Simulation summary

We ran r²SCAN with spin–orbit coupling on BaBi₂O₄ (C2/m) and found that its r2SCAN E_g w/ SOC is 2.92 eV.
When AgGa0.5In0.5Te2 (alloy, I-42d) is measured, the band gap is 1.16 eV (film, 295 K, optical absorption edge). We ran r²SCAN with spin–orbit coupling on Ag2InGaTe4 (I-4) and found that its r2SCAN E_g w/ SOC is 0.52 eV.
When SrSnSi₃O₉ (P6̄c2) is calculated with r²SCAN with spin–orbit coupling, the r2SCAN E_g w/ SOC is 4.57 eV.
We ran r²SCAN with spin–orbit coupling on C₁₃H₂₃BN₂ (P2₁) and found that its r2SCAN E_g w/ SOC is 4.27 eV.
When Rb2ZnPt2O6 (C2/m) is calculated with r²SCAN with spin–orbit coupling, the r2SCAN E_g w/ SOC is 2.24 eV.
When CsTlHgBr4 (P21/m) is calculated with r²SCAN with spin–orbit coupling, the r2SCAN E_g w/ SOC is 2.69 eV.
We ran r²SCAN with spin–orbit coupling on Rb₂Sc₂ZrTe₆ (C2/m) and found that its r2SCAN E_g w/ SOC is 0.37 eV.
We ran r²SCAN with spin–orbit coupling on C₁₂H₁₆N₂O₅S (P1̄) and found that its r2SCAN E_g w/ SOC is 3.60 eV.
We ran r²SCAN with spin–orbit coupling on Ba₃SrCl₄F₄ (P4mm) and found that its r2SCAN E_g w/ SOC is 5.87 eV.
We ran r²SCAN with spin–orbit coupling on NaZn4AsP2 (R-3m) and found that its r2SCAN E_g w/ SOC is 0.61 eV.
When Cs₂CaP₄O₁₂ (I4̄) is calculated with r²SCAN with spin–orbit coupling, the r2SCAN E_g w/ SOC is 6.43 eV.
We ran r²SCAN with spin–orbit coupling on RbSb2(C2O4)F5 (P212121) and found that its r2SCAN E_g w/ SOC is 3.51 eV.
When AgScZrS₄ (Imma) is calculated with r²SCAN with spin–orbit coupling, the r2SCAN E_g w/ SOC is 0.83 eV.
We ran r²SCAN with spin–orbit coupling on BaP₃ (P2₁/c) and found that its r2SCAN E_g w/ SOC is 1.62 eV.
When K2ThW3O12 (R-3m) is calculated with r²SCAN with spin–orbit coupling, the r2SCAN E_g w/ SOC is 2.39 eV.
When C6H11N3O6 (P-1) is calculated with r²SCAN with spin–orbit coupling, the r2SCAN E_g w/ SOC is 3.22 eV.
When CsAuH₄ (C2/c) is calculated with r²SCAN with spin–orbit coupling, the r2SCAN E_g w/ SOC is 4.08 eV.
When Na₄CaGe₂Se₆ (C2) is calculated with r²SCAN with spin–orbit coupling, the r2SCAN E_g w/ SOC is 2.28 eV.
When Na₂CaHfO₄ (P2/m) is calculated with r²SCAN with spin–orbit coupling, the r2SCAN E_g w/ SOC is 4.27 eV.
We ran r²SCAN with spin–orbit coupling on LiZnPSe₄ (I4̄) and found that its r2SCAN E_g w/ SOC is 1.98 eV.
We ran r²SCAN with spin–orbit coupling on C₁₀H₁₂N₂O₁₁S₂U (P1̄) and found that its r2SCAN E_g w/ SOC is 2.18 eV.
When RbNaCd2Sb2 (P-3m1) is calculated with r²SCAN with spin–orbit coupling, the r2SCAN E_g w/ SOC is 0.00 eV.
We ran r²SCAN with spin–orbit coupling on ThSe₂ (Pnma) and found that its r2SCAN E_g w/ SOC is 0.79 eV.
When Ba₂Zn(BO₃)₂ (R3̄m) is calculated with r²SCAN with spin–orbit coupling, the r2SCAN E_g w/ SOC is 4.50 eV.
We ran r²SCAN with spin–orbit coupling on Cs₃Hg₂Cl₇ (I4/mmm) and found that its r2SCAN E_g w/ SOC is 0.84 eV.
When TeSO₄ (C2/c) is calculated with r²SCAN with spin–orbit coupling, the r2SCAN E_g w/ SOC is 2.71 eV.
We ran r²SCAN with spin–orbit coupling on Cs₂TlLuF₆ (Fm3̄m) and found that its r2SCAN E_g w/ SOC is 4.85 eV.
When LiAg₃Pt₂O₆ (C2/m) is calculated with r²SCAN with spin–orbit coupling, the r2SCAN E_g w/ SOC is 1.23 eV.
When CaMgIn4S8 (R3m) is calculated with r²SCAN with spin–orbit coupling, the r2SCAN E_g w/ SOC is 1.09 eV.
When C₂H₂BClF₃N (P1̄) is calculated with r²SCAN with spin–orbit coupling, the r2SCAN E_g w/ SOC is 5.05 eV.
When Ba₃NI₃ (C2/m) is calculated with r²SCAN with spin–orbit coupling, the r2SCAN E_g w/ SOC is 2.24 eV.
We ran r²SCAN with spin–orbit coupling on Rb₂CeCl₈ (C2/m) and found that its r2SCAN E_g w/ SOC is 1.38 eV.